DFT results

chalcopyrite copper indium telluride (110) surface by r2SCAN+rVV10 → VBM depth below vacuum 4.83 eV
O₂PbZr₂ (103) surface in I4/mmm by r2SCAN → surface formation energy 0.95 J/m²
BiCu3S4 in Pmn21 by Ziman's formula (on r2SCAN's electron-phonon coupling, with PBEsol's spin-orbit correction) → phonon-limited temperature coefficient of resistivity α (300 K) 0.355 % per K
AlCu₂InTe₄ in I4̄, temperature: 300 by HSE06 → phonon thermal conductivity along c at 300 K from Boltzmann transport calculations with the HSE06 hybrid functional 6.68 W m-1 K-1
Nb4GaC2 in Cmcm by r2SCAN → shear modulus μ 108 GPa, Young modulus 279 GPa
PbSSc₂ in R3̄m by r2SCAN → cell volume per atom 21.4 Å3/atom
Ba₂F₇Y in C2/c by r2SCAN0 → magnetic moment per atom 0.00 μ_B/atom
Cu₂GaLa₂ in Immm by r2SCAN → shear modulus μ 19 GPa, Young modulus 51 GPa
MoNb₆Ru in R3̄m, spin-orbit: if heavy by r2SCAN → lowest principal value of ρe-ph at 300 K from r2SCAN with any correction for spin-orbit interaction 10.30 μΩ·cm, r2SCAN electrical resistivity anisotropy ratio (max/min, including any SOC correction) 1.03, Ziman resistivity ρe-ph at T = 77 K (r²SCAN plus SOC correction, if any) 1.37 μΩ·cm, relative increase in electron-phonon resistivity with temperature at 300 K in r²SCAN (spin-orbit correction included, if any) 0.371 % per K, r2SCAN Drude scattering time τ of electrons at 300 K, including any SOC correction 9.7 fs, intraband plasma energy at the r2SCAN level 6.91 eV
CaTi3O7 in Pnma by r2SCAN+rVV10 → cell volume per atom 12.6 Å3/atom
orthorhombic MnCoSi in Pnma, (210) surface by r2SCAN → surface formation energy 2.12 J/m²
CuAu-ordered AsGa₂P by r2SCAN → magnetic moment per atom 0.00 μ_B/atom
C₂OTi₆ in C2/m by r2SCAN → magnetic moment per atom 0.00 μ_B/atom
Mg₂SeTe in R3m by r2SCAN+rVV10 → static εr 7.1
BrNdS in P2₁/c by HSE06 (remark: 4f levels left out) → theoretical min. direct gap 3.56 eV, theoretical band gap with SOC 3.49 eV
Ba4Hf3O10 in I4/mmm by r2SCAN (remark: with a line 76% as strong at 146 cm⁻¹) → frequency of the most intense Raman mode in the 120–400 cm⁻¹ range 195 cm^-1
Hg3SbI3 in Pm by r2SCAN+rVV10 → density ρ 7.00 g/cc, E_coh 1.57 eV atom⁻¹
CaO₃Sn₂ in Pnma by strained cells' stresses (r2SCAN) → longitudinal modulus CL as entered in AMSET 77 GPa
OsSiZr in Pnma by r2SCAN → magnetic moment per atom 0.00 μ_B/atom
InSb₂Te (001) surface in P4/mmm by r2SCAN+rVV10 → surface formation energy 0.50 J/m²
In₁₁S₁₆ in P4̄m2 by r2SCAN → cell volume per atom 24.0 Å3/atom
SiTe₄Zn₂ in I4̄ by vdW-DF3-opt2 → magnetic moment per atom 0.00 μ_B/atom
chalcopyrite AgGaSe2 in I-42d by Boltzmann equation in r2SCAN+rVV10 → r2SCAN BTE coherent share of κ_lat at 300 K 20.03 %, lattice thermal conductivity anisotropy ratio κ_max/κ_min at 300 K (BTE, r2SCAN) 1.14, smallest principal value of the lattice thermal conductivity tensor at 300 K from the Boltzmann transport equation with r²SCAN 0.61 W m-1 K-1, mean relative phonon linewidth at 300 K (BTE, r2SCAN) 5.53 %, direction-averaged lattice thermal conductivity κL at 300 K from dispersion-corrected r2SCAN 0.669 W m-1 K-1 [observed: thermal conductivity 1 W/(m K) (295 K)]
Be₂Sc₃Si₄ in C2/m by anisotropic Eliashberg theory in r2SCAN → Tc (anisotropic Eliashberg, r2SCAN, any SOC correction included) 0.0 K
LaCoPO (lanthanum cobalt oxyphosphide) in P4/nmm, temperature: 300, mass of: O, mass: 64.0 by Boltzmann equation in the hybrid HSE06, with O's mass set to 64 (remark: without scattering by electrons or spins, k-mesh untested; metallic, and in good metals electrons carry most of the heat; the lattice part leaves out scattering by electrons, so may be too high) → b-axis lattice thermal conductivity κ_lat at 300 K with mass substitution on one element (HSE06, phonon BTE) 19.70 W m-1 K-1, c-axis lattice thermal conductivity κl at T = 300 K from Boltzmann transport with the HSE06 hybrid functional and a modified mass for one element 4.77 W m-1 K-1
KNiO₄Sb in C2 by r2SCAN+U → cell volume per atom 14.7 Å3/atom
InRh₂Si in Pmmn by r2SCAN → imaginary part of the interband dielectric function averaged over 800–2500 nm 32.4, volume-normalized absorption cross-section of a small spherical particle in water, averaged over λ = 700–1350 nm 6.1 μm² per μm³, volume-normalized absorption cross-section of a small spherical particle in water, averaged over λ = 400–700 nm 18.3 μm² per μm³
SeSi₂ in Cmcm by Boltzmann equation in r2SCAN+rVV10 → r2SCAN BTE coherent share of κ_lat at 300 K 0.27 %, mean fractional phonon linewidth ⟨Γ/ω⟩ at T = 300 K from vdW-corrected r²SCAN 0.6 %
HfMn₃ (011̄1) surface in P3m1 by r2SCAN → surface formation energy 2.09 J/m²
Ag₂B₂S₃Se in C2, temperature: 300 by HSE06 → lattice thermal conductivity (LTC) along the highest-LTC direction, HSE06-BTE, 300 K 1.96 W m-1 K-1, isotropic average of κl at 300 K in the absence of isotopic disorder (HSE06 Boltzmann transport calculation) 1.85 W m-1 K-1, τ_4ph⁻¹/τ_tot⁻¹ for heat-carrying phonons at T = 300 K (HSE06, Boltzmann equation) 21.4 %, phonon MFP at 50% of cumulative κL at 300 K from the HSE06 Boltzmann transport equation 9.6 nm, a-axis lattice thermal conductivity at 300 K (BTE, HSE06) 1.61 W m-1 K-1, lattice contribution to the thermal conductivity along b at 300 K (Boltzmann transport, HSE06 hybrid functional) 1.96 W m-1 K-1
Y₃Ga₅O₁₂ garnet by r2SCAN → shear modulus μ 90 GPa, Young modulus 230 GPa [observed: shear modulus 92 GPa (garnet, single crystal, average from measured elastic constants, Brillouin scattering), Young's modulus 235 GPa (garnet, single crystal, average from measured elastic constants, Brillouin scattering)]
PbSnTe2 in P4/mmm by r2SCAN+rVV10 → formation energy -0.38 eV atom⁻¹